| compound | space group | case | functional | result | lab value |
|---|---|---|---|---|---|
| monoclinic Ga2TeSe | Cm | nanosheet, N = 2 layers | r2SCAN+D3(BJ) | calculated band gap 1.06 eV | GaTe0.5Se0.5 (alloy, monoclinic, C2/m): band gap 1.8 eV (nanostructure, photoluminescence) |
| CoPdSi2 | P21/m | - | PET-OMat-S (machine-learned potential) | ΔH_f -0.53 eV atom⁻¹ | - |
| hexagonal tantalum ditelluride (TaTe2) | P6_3/mmc | nanosheet, N = 5 layers | LDA (VWN) | DOS near E_F (about ±0.2 eV) 0.810 states/eV per atom | - |
| covellite CuS | P63/mmc | neutral S vacancy (5-fold site), 36-atom cell | PBE | mean radial displacement of the defect's first coordination shell (positive outward) -0.454 Å; max. displacement of host atoms 0.596 Å | - |
| tetragonal intermetallic NbW2 | I4/mmm | neutral Nb vacancy, supercell of 27 atoms, under tungsten-rich conditions | PBE | formation energy 4.68 eV | - |
| ZnTe | F-43m | (110) surface, 8.6 Å film | PBEsol | electron affinity 3.33 eV | ZnTe (F-43m): electron affinity 3.5 eV (300 K) |
| Sn2SSe | P21/m | sheet, 1 layer | HSE06@PBE | calculated band gap 1.43 eV | - |
| orthorhombic magnesium zinc oxide MgZnO2(010) surface | Pmmn | 6.4 Å thick film | PBEsol | average distance from each atom to its closest neighbor 2.102 Å; distance between the top and bottom atomic planes of the slab 4.316 Å; minimum distance between any two atoms 2.078 Å | - |